According to DFT-PBEsol, Cu2PbZrSe4 [Pm] has a ΔE<sub>f</sub> of -0.63 eV per atom.

According to DFT (LDA), NaBeSb [P6<sub>3</sub>/mmc, no. 194] has a calculated lowest direct bandgap of 1.679 eV.

According to vdW-DF-cx, ordered In<sub>0.5</sub>Ga<sub>0.5</sub>S [P-6m2, no. 187] has an atomic volume of 23.9 A^3/atom.

At the EAM (force field) level, Ni<sub>2</sub>CoPd [P4/mmm, no. 123] shows a Voigt–Reuss–Hill shear modulus of 55.68 GPa, a Young's modulus (Voigt–Reuss–Hill average) of 149.3 GPa, an elastic modulus C<sub>11</sub> of 255.0 GPa, an elastic modulus C<sub>12</sub> of 85.72 GPa, an elastic modulus C<sub>13</sub> of 136.8 GPa and an elastic modulus C<sub>33</sub> of 181.7 GPa.

According to DFT-PBEsol, a sheet of SbNbTe4 (+3% uniaxial strain in its plane, at right angles to a shortest lattice vector, other dimensions held) has a calculated E<sub>gap</sub> of 0.00 eV.

According to DFT-PBE, ordered In<sub>1.5</sub>Ga<sub>0.5</sub>O<sub>3</sub> [R3, no. 146] (remark: doubtful) has a static dielectric constant ε<sub>0</sub> of 14.8.

At the DFT-PBE level, Cr<sub>2</sub>VAs<sub>2</sub>I<sub>2</sub> [C2/m, no. 12] shows a magnetic moment per atom of 1.29 μB per atom.

According to WC, a two-dimensional crystal of ZrS<sub>2</sub> (+0.75% uniaxial strain along a shortest lattice vector) (remark: without LO-TO splitting) has a maximum zone-center phonon frequency (no LO-TO splitting) of 340 1/cm.

At the GFN1-xTB (tight binding) level, In<sub>7</sub>P<sub>6</sub>As [Cm, no. 8] shows a bulk modulus B of 66 GPa.

At the DFT-PBEsol level, Mn<sub>5</sub>FeSn<sub>2</sub> [Amm2, no. 38] shows a magnetic moment per atom of 1.21 μB per atom.

According to DFT-PBEsol, TiCo<sub>3</sub>Al<sub>2</sub> [P-3m1, no. 164] has a magnetic moment per atom of 0.15 μB per atom.

According to revPBE, Ga<sub>2</sub>AlSb<sub>3</sub> [I-4m2, no. 119] has an atomic volume of 31.2 A^3/atom.

According to DFT-PBEsol, CdSnSb2 [I-42d] (-1.5% biaxial strain in the (001) plane) has an atomic volume of 33.5 A^3/atom.

At the DFT-HSE06 level, a sheet of GeP (+0.75% biaxial strain in its plane) shows an electron affinity (EA) of 3.64 eV.

According to DFT-PBE, fluorite-type CoSi<sub>2</sub> [Fm-3m, no. 225] has a lowest zone-center optical phonon frequency (negative if imaginary) of 325.3 1/cm.

At the DFT-PBEsol level, Nb<sub>4</sub>VC<sub>2</sub>N<sub>3</sub> [Cm, no. 8] (-2% biaxial strain in the (001) plane) shows a length of lattice vector a of 10.04 angstrom, a b-axis lattice constant of 3.024 angstrom, a unit-cell parameter c of 7.607 angstrom, a ρ of 8.039 g/cc, an average distance from each atom to its closest neighbor of 2.107 angstrom and a shortest V–neighbor distance in the first coordination shell of 2.026 angstrom.

According to DFT-PBE, zinc-blende BSb has a ρ of 5.981 g/cc, an average distance from each atom to its closest neighbor of 2.286 angstrom, a length of lattice vector a of 5.280 angstrom and a mean distance between the antimony site and the 4 closest atoms of 2.286 angstrom.

At the WC level, ordered Mg<sub>0.5</sub>Hg<sub>0.5</sub>S [P-4m2, no. 115] shows a Voigt–Reuss–Hill shear modulus of 15.21 GPa, a Young's modulus (Voigt–Reuss–Hill average) of 41.90 GPa, an elastic modulus C<sub>11</sub> of 86.52 GPa, an elastic modulus C<sub>12</sub> of 40.28 GPa and an elastic modulus C<sub>13</sub> of 50.98 GPa.

According to rVV10, Ni has a bulk modulus B of 191 GPa. Experiment gives it a bulk modulus of 180 GPa (fcc, approximate value).

At the PBE+D3(BJ) level, HfSnO4 [P-3m1] (remark: doubtful) shows a hole eff. mass (directional harmonic avg.) of 3.056 mₑ.

At the DFT-PBEsol level, MgSc2S4 [Fd-3m] (started as I-42d) (remark: without LO-TO splitting) shows a maximum zone-center phonon frequency (no LO-TO splitting) of 364 1/cm.

At the DFT-HSE06 level, ReO3-type WO<sub>3</sub> shows a calculated E<sub>gap</sub> of 1.64 eV. As measured, WO3 (P21/c) has a band gap of 2.8 eV (n-type).

At the DFT-PBE level, rock-salt NaH (+0.5% biaxial strain in the (001) plane) shows a calculated E<sub>gap</sub> of 3.78 eV.

According to revPBE, rock-salt AgF [Fm-3m, no. 225] has an avg. Fermi velocity v<sub>F</sub> of 2.068 10⁵ m/s.

According to PET-MAD-S 1.6 (machine-learned potential), CdGeP<sub>2</sub> chalcopyrite has an atomic volume of 22.5 A^3/atom. Experimentally, it has a volume of 22.15 Å³/atom (diffraction).

At the SevenNet-l3i5 (machine-learned potential) level, MnSb [P63/mmc] (started as P63/mmc) shows a ΔE<sub>f</sub> of -0.04 eV per atom. In experiments on it, the formation enthalpy is -27.2 kJ/mol (hexagonal, 298 K).

According to DFT-PBE, Li<sub>2</sub>TaOsO<sub>6</sub> [R3, no. 146] (-2.4% biaxial strain in the (0001) plane) has a DOS near E<sub>F</sub> (about ±0.2 eV) of 0.250 states/eV per atom, a spin polarization near E<sub>F</sub> of 30.71 %, a maximum site-projected spin moment of 1.842 μ_B, an elastic strain energy of 9.281 meV per atom and a direction-averaged in-plane stress σ<sub>ip</sub> (positive for tension) of -5.652 GPa.

According to SevenNet-0 (machine-learned potential), K2ZnZrSe4 [F-43m] has a ΔE<sub>f</sub> of -0.78 eV per atom.

According to PET-MAD-S 1.6+D3(BJ) (machine-learned potential), ZnO [F-43m] (+1.6% uniaxial strain along [111], other dimensions held) has a lowest zone-center optical phonon frequency (negative if imaginary) of 384.7 1/cm.

According to HSE06@PBE, rock-salt SrTe [Fm-3m] (+0.8% biaxial strain in the (001) plane) has a calculated lowest direct bandgap of 3.241 eV. In the lab, unstrained SrTe (Fm-3m) shows a smallest direct gap of 3.6 eV (optical spectroscopy).

At the optB88-vdW level, ordered TaMoSe<sub>0.5</sub>Te<sub>3.5</sub> [Pm, no. 6] (remark: doubtful: it includes the strain energy of another functional's geometry) shows a ΔE<sub>f</sub> of -0.28 eV per atom.

At the r2SCAN+D3(BJ) level, ordered MoS<sub>1.5</sub>Te<sub>0.5</sub> [P3m1, no. 156] (-1.5% biaxial strain in the (0001) plane) shows an atomic volume of 19.0 A^3/atom.